First-principles data

compound	space group	case	expt.	functional	remark	result
MoReS4	Cm	-2.4% uniaxial strain along [010]	-	PBE+D3(BJ)	-	a-axis lattice constant 12.26 Å; unit cell dimension b 3.044 Å; unit-cell parameter c 5.488 Å; ρ_calc 6.737 g cm⁻³; mean nearest-neighbour distance 2.385 Å; shortest center-to-vertex distance in the S coordination polyhedron 2.375 Å
In4P3Sb	Cm	-	-	PBEsol	-	atomic volume 27.5 A^3/atom
ordered Si0.5Sn0.5	P63mc	-	-	GW (G₀W₀@PBE)	-	computed E_g^dir 0.591 eV
ordered SrHf0.5Ti0.5O3	I4/m	-	SrHf0.5Ti0.5O3 (alloy): static permittivity 62.8 (epitaxial film, grown at 750 °C)	PBEsol	-	static relative permittivity 57.7
MoCoAl10 intermetallic	R-3	+0.8% equibiaxial strain in (0001)	-	PBEsol	-	relative change in the (0001) interplanar spacing -0.516 %
Mg2SiMoO7	Cm	-	-	MACE-MPA-0 (machine-learned potential)	-	Voigt–Reuss–Hill shear modulus 49.39 GPa; E_VRH 127.7 GPa; ν_VRH 0.293; polycrystalline longitudinal sound velocity 6.986 km/s; transverse sound velocity v_t of the polycrystalline aggregate 3.782 km/s; Debye temperature derived from elastic moduli 542.2 K
matlockite (PbFCl)	-	pressure: 2 GPa	PbFCl (P4/nmm) at ambient pressure: band gap 5.2 eV (single crystal, reflection spectroscopy)	PBE0@PBE	-	computed band gap 5.18 eV
potassium scandium vanadium fluoride (KScV2F10)	Pmma	-	-	r2SCAN	-	largest local magnetic moment (spin contribution) 1.860 μ_B
yttrium scandium gallium nitride (YSc2Ga3N6)	C2	+1.5% (010) biaxial strain, out-of-plane dimension fixed	-	PBEsol	-	harmonic average of the effective mass of holes over crystal directions 0.398 mₑ; E(ε) − E(0) 6.825 meV/atom; ⟨σ_∥⟩ (tension positive) 6.691 GPa
yttrium aluminum nitride (YAlN2)	R-3m	-	-	PET-OMat-S (machine-learned potential)	-	second-order elastic constant C44 94.45 GPa
MgCd5S6	P3m1	-	-	HSE06@PBE	-	computed E_g^dir 2.330 eV
ordered AlP0.25As0.75	R3m	-3% equibiaxial strain in (0001)	-	PBE0	-	computed E_g^dir 3.572 eV
Sr2TiSnO6	P4/mbm	-	-	rigid-ion Morse (force field)	-	atomic volume 12.7 A^3/atom
AlB4N3As2	Cm	using the AlB4N3P2 cell parameters	-	r²SCAN+D3(BJ)	-	mean nearest-neighbour distance 1.562 Å; As-site bond distance averaged over the first neighbor shell 1.895 Å
silver silicide (AgSi3)	P63/mmc	-	-	LDA	doubtful	DOS near E_F (about ±0.2 eV) 0.367 states/eV per atom
Ni4SiGe3	Pm	-	-	PBEsol	-	a-axis lattice constant 5.279 Å; unit cell dimension b 3.406 Å; unit-cell parameter c 5.695 Å; ρ_calc 7.796 g cm⁻³; mean nearest-neighbour distance 2.309 Å; interaxial angle β in the conventional cell 90.03 degrees